CF-type calcium monoaluminate was studied in diffusion Monte Carlo on cohesion (with LDA's fixed nodes, against r²SCAN+rVV10), where its change in cohesive energy on going from DFT to diffusion QMC equals -0.21 eV atom⁻¹.
The (0001) surface of ilmenite-type MgGeO3 [R-3] was studied in r2SCAN, where its ionization energy equals 5.84 eV.
Within the RPA on formation and cohesion (on r²SCAN's orbitals), monoclinic zirconium(IV) oxide [P21/c] is found to have an atomisation energy per atom within the random phase approximation (RPA) of 7.31 eV atom⁻¹. In experiments on ZrO2 (P21/c), the cohesive energy is 7.59 eV per atom (atomization enthalpy at 298 K, from measured heats, thermochemical cycle).
Bi2Ge3Se6 [R-3m] was studied in rev-vdW-DF2, where its crystallographic density Dx equals 6.58 g/cm³ and its E_hull (compound itself excluded from the hull) equals 11 meV atom⁻¹.
P [C2/m] was studied in derived from diffusion Monte Carlo on cohesion (with LDA's fixed nodes) and from the RPA on formation and cohesion (on r²SCAN's orbitals), where its cohesive-energy deficit in the random-phase approximation (RPA) equals 0.03 eV atom⁻¹.
Within r2SCAN, Fe5Ge [P-3m1] is found to have a crystallographic density Dx of 8.14 g/cm³, an E_hull (compound itself excluded from the hull) of 7 meV atom⁻¹, an energy of cohesion of 4.59 eV atom⁻¹ and a density of states at the Fermi level of 0.59 per eV per atom.
The (201) surface of TcNi [P4/mmm] was studied in r2SCAN, where its surface energy per unit area equals 2.66 J/m2.
The (10-12) surface of Nb2Co3Ga [P63/mmc] was studied in r2SCAN, where its E_vac − EF equals 3.95 eV.
Al2CS [I-42d] was studied in r2SCAN, where its volume equals 15.2 Å3/atom.
The (112) surface of scheelite-type SrMoO4 [I41/a] was studied in r2SCAN, where its surface energy per unit area equals 0.60 J/m2.
Within HSE06, Y3InO6 [R-3] is found to have a calculated direct gap Eg^dir of 5.37 eV. In the lab, Y1.5In0.5O3 (alloy, Ia-3) shows a band gap of 4.7 eV (film, UV-vis transmission).
Within r2SCAN, Ni5Al6 [Immm] is found to have a crystallographic density Dx of 5.51 g/cm³, an E_hull (compound itself excluded from the hull) of 25 meV atom⁻¹, an energy of cohesion of 4.71 eV atom⁻¹ and a density of states at the Fermi level of 0.42 per eV per atom.
Within derived from DFT (r²SCAN), Sr9Ag2Zn4O14 [C2/m] is found to have an Eg (r2SCAN starting point of G0W0) of 2.47 eV.
Within r2SCAN, CsAlS2 [I4/mcm] is found to have a crystallographic density Dx of 3.33 g/cm³, an E_hull (compound itself excluded from the hull) of 146 meV atom⁻¹ and an energy of cohesion of 3.96 eV atom⁻¹.
bcc elemental iron [Im-3m] was studied in r2SCAN, where its G equals 67 GPa and its modulus of elasticity in tension equals 177 GPa. Measurements on it find a shear modulus of 81.6 GPa (293 K) and a Young's modulus of 206 GPa (commercially pure).
Within r²SCAN+rVV10, α-hydrogen iodate is found to have a volume of 11.9 Å3/atom. In the lab, it shows a volume of 12.29 Å³/atom (diffraction).
Ba3CrO5 [I4/mcm] was studied in r2SCAN, where its G equals 38 GPa and its modulus of elasticity in tension equals 99 GPa.
Within r2SCAN, NpNbO4 [C2/c] is found to have a G of 58 GPa and a modulus of elasticity in tension of 152 GPa.
Th3As4 [I-43d] was studied in r2SCAN, where its net spin moment equals 0.00 μB per atom.
Within AFQMC on cohesion (against r²SCAN), Al3BC3 [P63/mmc] is found to have a change in cohesive energy on going from DFT to auxiliary-field QMC of -0.14 eV atom⁻¹.
Within r²SCAN+U, FeIn(BO3)2(10-14) surface [R-3] is found to have an ionization energy of 7.07 eV.
Y7ScO12 [C2/c] was studied in r2SCAN, where its crystallographic density Dx equals 4.91 g/cm³, its E_hull (compound itself excluded from the hull) equals 14 meV atom⁻¹ and its energy of cohesion equals 7.21 eV atom⁻¹.
chalcopyrite cadmium silicon diarsenide was studied in AFQMC on cohesion (against r²SCAN), where its change in cohesive energy on going from DFT to auxiliary-field QMC equals 0.05 eV atom⁻¹.
Within diffusion Monte Carlo on cohesion (with LDA's fixed nodes), SbSiTe3 [R-3] is found to have a DMC cohesive energy of 2.98 eV atom⁻¹.